[PBEsol] Cd1 Ga4 O8 Zn1 [F-43m]: static permittivity = 11.6
[CHGNet 0.3.0 (machine-learned potential)] rutile FeF2: volume = 12.8 Å³ per atom [experiment: volume = 12.16 Å³/atom (diffraction)]
[PBE] Sc1 Si2 V1 [Pmc21], +3% uniaxial strain along [001]: density of states within about 0.2 eV of the Fermi level = 0.427 states/eV per atom, energy relative to the unstrained cell = 5.337 meV/atom, uniaxial stress, positive in tension = 3.765 GPa
[GLLB-SC] Al2 Ga1 In1 O6 [Cm], +1% biaxial strain in the (001) plane: mean electron mass = 0.36 electron masses